Calculated properties

Tl2SnTe5 (space group I4/mcm)
functional: r²SCAN+rVV10
mean atomic volume: 33.4 Å³/atom

Na1 O4 Pu1 Rb2 (space group P2/m)
functional: DFT (r2SCAN)
mean atomic volume: 17.0 Å³/atom

C₁₁H₈Cl₂N₂O₂ (space group P-1)
functional: r²SCAN+rVV10
mean atomic volume: 10.8 Å³/atom

C₂₀H₈CoN₆S₈ (space group P-1)
functional: r²SCAN+rVV10
mean atomic volume: 13.5 Å³/atom
lab value: volume = 14.08 Å³/atom (253 K, diffraction)

MnAgAu4 (space group P4/mmm)
functional: DFT (r2SCAN)
mean atomic volume: 17.2 Å³/atom

Co3 Ir2 Rh1 (space group P2₁/m)
functional: DFT (r2SCAN)
mean atomic volume: 12.8 Å³/atom

Ir2 Ni1 Y2 (space group Immm)
functional: DFT (r2SCAN)
mean atomic volume: 19.1 Å³/atom

Ga2 Rh1 Sc2 (space group P4/mbm)
functional: DFT (r2SCAN)
mean atomic volume: 17.6 Å³/atom